With PBEsol, we obtain for Ti₅Sb (Cmmm, orthorhombic) an atomic volume of 17.1 Å^3/atom. Calculations on SnCo₂Ti (P4/mmm, tetragonal) with PET-OMat-S (machine-learned potential) yield an atomic volume of 14.3 Å^3/atom. Experimentally, SnCo2Ti (Fm-3m) has a volume of 13.91 Å³/atom (diffraction). With PET-OMAD-S (machine-learned potential), we obtain for Al₄CdAs₂P₂S (Pm, monoclinic) an atomic volume of 22.1 Å^3/atom. Calculations on BaSr2CaMg4Co4Ga8 (I4/mmm) with PBEsol yield an atomic volume of 20.2 Å^3/atom.